Crystal & Symmetry & Method & Result & experiment \\
\hline
MgTe & Pmmn & r²SCAN+rVV10 & computed lowest direct bandgap 3.01 eV; computed band-gap energy (incl. SOC) 2.81 eV & MgTe (F-43m): band gap 3.6 eV; MgTe (zincblende, F-43m): band gap 3.4 eV (direct, low temperature) \\
LaNb2Ir2 & I4/mmm & r2SCAN & atomic volume 21.3 A^3/atom & - \\
Cs2AgBiF6 & Fm-3m & r2SCAN & elastic tensor component C11 67.1 GPa; elastic tensor component C12 31.5 GPa; elastic tensor component C44 9.8 GPa & - \\
Ca4BiAsN & Cmcm & r²SCAN+rVV10 & Drude plasma frequency 2.40 eV; Fermi-surface rms average of vF 3.56 ×10⁵ m/s; product of resistivity and mean free path 32.8 ×10⁻¹⁶ Ω m²; lowest plasma frequency ωp 2.05 eV; largest principal plasma frequency 2.57 eV; ρλ product along the best axis 29.1 ×10⁻¹⁶ Ω m² & - \\
Ca3IrC4 & C2/m & r2SCAN & unscreened Drude plasma frequency ħω_p 2.63 eV; lowest principal unscreened plasma frequency 1.31 eV; lowest plasmon frequency 1.08 eV; above-plasmon transparency window width 0.00 eV; solar absorptance of an opaque sample 65 %; luminous transmittance of a 10 nm thick film 47 % & - \\
SrCaAu2Ge2 & P-3m1 & r2SCAN & wavelength of the reflectance dip 560 nm; reflectance R(λ_dip) 46 % & - \\
Pd2TaGa & P4/mmm & r2SCAN & lightness in the CIE L*a*b* color space 76; CIE 1976 a* coordinate 3; b* value 10; CIELAB chroma C* 11 & - \\
Y3MgIr3Zn2 & Amm2 & r2SCAN & interband ε2 at 0.5 eV 37; interband ε2 at 0.75 eV 41; interband ε2 at 1 eV 36; interband ε2 at 1.25 eV 40; interband ε2 at 1.5 eV 33; interband ε2 at 2 eV 22 & - \\